Calculated properties

formula, space group, case, theory, length of lattice vector a [Å], unit cell dimension b [Å], cell length c [Å], D_calc [g cm⁻³], mean NN distance [Å], distance from chlorine to the closest atom in its first coordination shell [Å], observed
NbCl4, C2/m, at 2 GPa, PBE+D3(BJ), 11.26, 6.719, 7.957, 3.499, 2.366, 2.301, "NbCl4 (C2/m): b = 6.823 Å (X-ray diffraction, on the paper's own axes); NbCl4 (monoclinic, C2/m) at ambient pressure: density 3.2 g/cm³ (298 K)"